Q: What does HSE06 give for monoclinic K2LaYO4 [P2/m]?
A: The lattice constant a is 6.212 Å, the lattice constant b is 3.579 Å, the lattice constant c is 6.562 Å, the density is 4.438 g/cm³, the mean distance to the nearest neighbour is 2.460 Å and the β of the conventional cell is 108.4 °.

Task: estimate the r2SCAN result for monoclinic Y2InCu3O6 [C2/m] (at 12 gigapascals).
Answer: lattice constant a 5.784 Å, lattice constant b 10.01 Å, lattice constant c 5.982 Å, density 5.875 g/cm³, mean distance to the nearest neighbour 1.884 Å and shortest distance from O to its first shell of neighbours 1.780 Å

Task: estimate the r2SCAN result for orthorhombic Ba2MgInZn2Ga4 [C222].
Answer: lattice constant a 6.471 Å, lattice constant b 11.30 Å, lattice constant c 6.484 Å, density 5.768 g/cm³, mean distance to the nearest neighbour 2.838 Å and shortest distance from Ba to its first shell of neighbours 3.475 Å

Task: estimate the r2SCAN result for Hf2Ta3Pt [R-3m].
Answer: lattice constant a 5.430 Å, lattice constant c 13.47 Å, density 15.86 g/cm³ and mean distance to the nearest neighbour 2.874 Å

Q: What does r2SCAN give for wolframite-type GaTaO4 [P2/c] (uniaxial [100] strain of +0.5%)?
A: The lattice constant a is 4.617 Å, the lattice constant b is 5.564 Å, the lattice constant c is 4.958 Å, the density is 8.205 g/cm³, the mean distance to the nearest neighbour is 1.927 Å and the shortest distance from Ga to its first shell of neighbours is 1.953 Å.
Measurements on GaTaO4 (P2/c) find a = 4.594, b = 5.572, c = 4.968 Å (powder XRD, on the paper's own axes).

Task: estimate the r2SCAN result for L12 TiCo3 (remark: doubtful).
Answer: lattice constant a 3.586 Å, density 8.089 g/cm³, mean distance to the nearest neighbour 2.536 Å, shortest distance from Ti to its first shell of neighbours 2.536 Å and longest distance from Ti to its first shell of neighbours 2.536 Å
In the lab, it shows a = 3.614 Å (cubic).

Task: estimate the r2SCAN result for hexagonal NaBeP [P-6m2].
Answer: lattice constant a 3.664 Å, lattice constant c 4.457 Å, density 2.018 g/cm³ and mean distance to the nearest neighbour 2.435 Å

Q: What does r2SCAN give for zinc-blende BeSe (at 10 gigapascals)?
A: The lattice constant a is 4.988 Å, the density is 4.709 g/cm³, the mean distance to the nearest neighbour is 2.160 Å, the shortest distance from Be to its first shell of neighbours is 2.160 Å, the longest distance from Be to its first shell of neighbours is 2.160 Å and the change in volume is -9.783 %.
In the lab, BeSe (sphalerite, F-43m) at ambient pressure shows a density of 4.315 g/cm³. In the lab, BeSe (zincblende, F-43m) at ambient pressure shows a = 5.11 Å.